DFT-PBEsol predicts that Ba2ScO3F [P4/nmm] (in the Ba2YO3F lattice) (remark: without LO-TO splitting) has a highest optical phonon frequency at Γ of 588 cm⁻¹. DFT-HSE06 predicts that Rb2LiAlF6 [P-3m1] (remark: without LO-TO splitting) has a highest optical phonon frequency at Γ of 689 cm⁻¹. DFT-r2SCAN predicts that SnPtS4 [P2/m] (remark: without LO-TO splitting) has a highest optical phonon frequency at Γ of 381 cm⁻¹. DFT-r2SCAN gives Ga2Al2As3Sb [C2] ((001) biaxial strain, ε = -1%) (remark: without LO-TO splitting) a highest optical phonon frequency at Γ of 361 cm⁻¹. Stillinger-Weber (force field) gives Cd5HgZn2Te8 [P3m1] (remark: without LO-TO splitting) a highest optical phonon frequency at Γ of 263 cm⁻¹. MACE-MPA-0+D3(BJ) (machine-learned potential) gives BiAsSe3 [R3m] (under 3 GPa pressure) (remark: without LO-TO splitting) a highest optical phonon frequency at Γ of 237 cm⁻¹. DFT-r2SCAN predicts that Ga3NPSb [P3m1] (under +2.25% shear between [0001] and [11-20]) (remark: without LO-TO splitting) has a highest optical phonon frequency at Γ of 579 cm⁻¹. r²SCAN+D3(BJ) gives AgHS [Aem2] ((100) in-plane biaxial strain of +1.5%, no out-of-plane cell relaxation) (remark: doubtful: it relaxed to a cell whose proportions differ from the given one's by over 8%; without LO-TO splitting) a highest optical phonon frequency at Γ of 2465 cm⁻¹. DFT-r2SCAN gives SrCa2O3 [P-3m1] (remark: without LO-TO splitting) a highest optical phonon frequency at Γ of 503 cm⁻¹. HISS+SOC predicts that NiCuTe [F-43m] (remark: without LO-TO splitting) has a highest optical phonon frequency at Γ of 223 cm⁻¹. DFT-r2SCAN gives BaSbO3 [R-3] (remark: without LO-TO splitting) a highest optical phonon frequency at Γ of 606 cm⁻¹. In experiments on BaSbO3 (breathing-distorted cubic perovskite, Fm-3m), the highest zone-centre phonon is 672 cm⁻¹ (powder, Raman scattering). DFT-PBEsol predicts that LaAlSeS [Pm] (+1.6% biaxial strain in the (001) plane) (remark: without LO-TO splitting) has a highest optical phonon frequency at Γ of 313 cm⁻¹.